First-principles data

Q: What does PET-OMat-S (machine-learned potential) give for Co2NiW [P4/mmm, No. 123]?
A: The ΔHf is -0.02 eV per atom.

Task: estimate the r²SCAN result for Sn2Y [I41/amd, No. 141].
Answer: ΔHf -0.40 eV per atom
Measurements on Sn2Y (Cmcm) find a formation enthalpy of -195 kJ/mol, or -0.672 eV per atom (give or take 0.043, at room temperature, by calorimetry).

Task: estimate the PBEsol result for InNi2 [Fd-3m, No. 227].
Answer: ΔHf -0.05 eV per atom

Q: What does LAK give for Ba2FLuO3 [P4/nmm, No. 129] (remark: doubtful: it includes the strain energy of another functional's geometry)?
A: The ΔHf is -3.55 eV per atom.

Task: estimate the MS0 result for Ru3Mo3Ni2 [P4mm].
Answer: ΔHf 0.08 eV per atom

Q: What does BLYP give for Br6K2ScTl [R3, No. 146] (remark: doubtful: it includes the strain energy of another functional's geometry)?
A: The ΔHf is -1.90 eV per atom.

Q: What does r²SCAN give for Hg3Se4Sn3Te2 [C2/m, No. 12]?
A: The ΔHf is -0.21 eV per atom.

Q: What does RPA@r2SCAN give for KLaSeTe [R3m, No. 160]?
A: The ΔHf is -1.82 eV per atom.